Sc8SbO4(AsO4)7 (I-42m, no. 121), neutral O vacancy (VO)
functional: DFT-r2SCAN
vacancy-induced change in total magnetic moment: 0.00 μ_B

Mg4Rh7As6 (magnesium rhodium arsenide) (Im-3m, no. 229), (111) surface
functional: RPBE
E_ads(C) from RPBE: 3.23 eV

delafossite CoPdO2 (R-3m), (0001) surface, slab: large
functional: DFT-r2SCAN
ΔE_ads(H2O) at the r²SCAN level: -0.91 eV
ΔE_ads(NH3) at the r²SCAN level: -1.51 eV
ΔEad(H2O) − ΔEad(NH3) from DFT with r²SCAN: 0.60 eV

Gd6Y6Mg3Al10Si6O48 (R-3, no. 148)
functional: DFT-HSE06
theoretical band-gap energy: 5.56 eV

BaHfSi3O9 (P-6c2, no. 188)
functional: DFT-HSE06
theoretical band-gap energy: 6.48 eV

LaReO4(CO3) (Pca21)
functional: r²SCAN+rVV10
compression modulus: 51 GPa

HfSiO4 (Cmcm, no. 63)
functional: DFT-r2SCAN
volume per atom: 12.2 Å3/atom
experiment: HfSiO4 (I41/amd): volume 10.73 Å³/atom (diffraction)

KAgPaAsSe2 (Cmcm, no. 63)
functional: DFT-r2SCAN
magnetic moment per atom: 0.00 μB/atom

Ba3Ti2Nb2O12 (barium titanium niobium oxide) (Pn-3m, no. 224)
functional: DFT-HSE06
theoretical Eg (direct): 3.11 eV
D_calc: 5.83 g/cm3
energy above the lowest-energy combination of other phases: 67 meV atom⁻¹

Ba3CrO5 (barium chromium oxide) (I4/mcm, no. 140)
functional: r²SCAN+U
compression modulus: 78 GPa

Bi8Mo7Se14S12 (R3, no. 146)
functional: r²SCAN+rVV10
minimum swap energy ΔE_swap over pairs of unlike atoms: 7.11 eV

ordered Hg0.25Cd0.75O (I-42m, no. 121)
functional: r²SCANh
theoretical band-gap energy: 0.22 eV